Computed values

1. MgSe [R3m], -0.8% uniaxial strain along [1-100]: HSE06 hybrid DFT computed direct band gap 3.681 eV; vs experimental value: unstrained MgSe (zincblende, F-43m): band gap = 4.0 eV
2. Be4Se3O [#215]: AM05 elastic tensor component C44 81.70 GPa, Poisson's ratio (Voigt–Reuss–Hill average) 0.220, polycrystalline longitudinal sound velocity 6.528 km s⁻¹, vt (polycrystal) 3.911 km s⁻¹, ΘD (elastic) 534.7 K
3. Pd7Ti [#225], (001)-plane biaxial strain: +1.5%: GFN1-xTB (tight binding) wavenumber of the lowest-lying optical phonon at the Brillouin zone centre (negative if imaginary) 36.39 cm⁻¹
4. TaLaAs [#129]: HSEsol wavenumber of the lowest-lying optical phonon at the Brillouin zone centre (negative if imaginary) 94.24 cm⁻¹
5. ordered In0.5Al0.25Ga0.25P0.5Sb0.5 [#8], (010)-plane biaxial strain: -1.6%: HSE06 hybrid DFT lattice constant a 13.93 Å, lattice constant b 4.279 Å, cell parameter along the c axis 7.236 Å, mass density 4.942 g cm⁻³, average distance from each atom to its closest neighbor 2.487 Å, minimum first-shell distance around Sb 2.617 Å
6. ordered MgGe0.5Si0.5P2 [#82]: GGA-PBEsol hole effective mass (harmonic mean over directions) 0.335 m_e, shear modulus (VRH average) 30.94 GPa, Hill-averaged Young's modulus 81.16 GPa, elastic tensor component C11 114.1 GPa, elastic tensor component C12 52.48 GPa
7. IrRu5CrTi [#38]: optB88-vdW volume 14.0 Å³ per atom
8. CdSnS2 [P63mc]: r2SCAN+rVV10 hole effective mass (harmonic mean over directions) 0.901 m_e
9. Al2B4N5Sb [R3]: HSE06 hybrid DFT computed direct band gap 3.637 eV
10. Pb3ZnSe4 [I-42m]: r2SCAN meta-GGA hole effective mass (harmonic mean over directions) 0.527 m_e
11. ReSSe [#164]: LDA (VWN) DOS within ~0.2 eV of EF 0.631 states/eV per atom
12. BiGeTe2 [#166]: MACE-MPA-0 (machine-learned potential) incompressibility 44 GPa
13. Ni3Pd3Ge2Si [#189]: GGA-PBEsol elastic tensor component C33 225.3 GPa, elastic tensor component C44 98.92 GPa, Poisson's ratio (Voigt–Reuss–Hill average) 0.357, polycrystalline longitudinal sound velocity 5.381 km s⁻¹, vt (polycrystal) 2.536 km s⁻¹, ΘD (elastic) 362.7 K
14. Cu2AuNi [#160]: GGA-PBEsol polycrystalline longitudinal sound velocity 4.547 km s⁻¹, vt (polycrystal) 2.159 km s⁻¹, ΘD (elastic) 308.9 K
15. ordered LuI0.5Cl0.5Br2 [#1], in the unit cell of In2IClBr4: r2SCAN+D3(BJ) wavenumber of the lowest-lying optical phonon at the Brillouin zone centre (negative if imaginary) 46.07 cm⁻¹
16. P2S2Se [Immm]: PET-OMat-S (machine-learned potential) frequency of the highest optical mode at Γ in the computed cell 360.6 cm⁻¹
17. ZnCd3SSeTe2 [Cm]: HSE06 hybrid DFT average distance from Cd to its 4 nearest neighbors 2.724 Å, average distance from Zn to its 4 nearest neighbors 2.550 Å
18. WCd2MgN4 [#121], in the unit cell of MgZn2WN4: HSE06 hybrid DFT computed Eg 3.14 eV
19. BiMgBaF [#129], (001)-plane biaxial strain: -2%: r2SCAN meta-GGA lattice constant a 4.573 Å, cell parameter along the c axis 10.13 Å, mass density 6.106 g cm⁻³, average distance from each atom to its closest neighbor 2.803 Å, minimum first-shell distance around F 2.677 Å, longest F bond length in the first coordination shell 2.677 Å; vs experimental value: unstrained BiMgBaF (LaOAgS-type (1111) tetragonal, P4/nmm): a = 4.636, c = 9.86 Å (293 K, powder XRD)
20. NbK2SbO6 [#225]: DSH computed direct band gap 5.083 eV
21. cubic antiperovskite Sr3GeO [Pm-3m], on the lattice of Sr3SnO: HSE06 hybrid DFT computed direct band gap 0.366 eV
22. ordered Cd0.4Hg0.6S0.2Te0.8 [#8], -1.6% uniaxial deformation along [010]: PBEsol0+SOC computed direct band gap 0.690 eV, strain energy 1.248 meV per atom, uniaxial tensile stress (negative in compression) -0.813 GPa
23. ordered Ga0.5Al0.5P0.75As0.25 [#160]: PET-OMat-S (machine-learned potential) lattice thermal conductivity at 300 K, averaged over x, y and z 33.93 W/(m·K), 300 K lattice thermal conductivity (LTC) transverse to the c axis 38.52 W/(m·K), phonon thermal conductivity along the c-axis at 300 K 24.75 W/(m·K), κl,avg (300 K, no isotope scattering) 34.62 W/(m·K)
24. Si2S3 [#166]: rev-vdW-DF2 DOS within ~0.2 eV of EF 0.204 states/eV per atom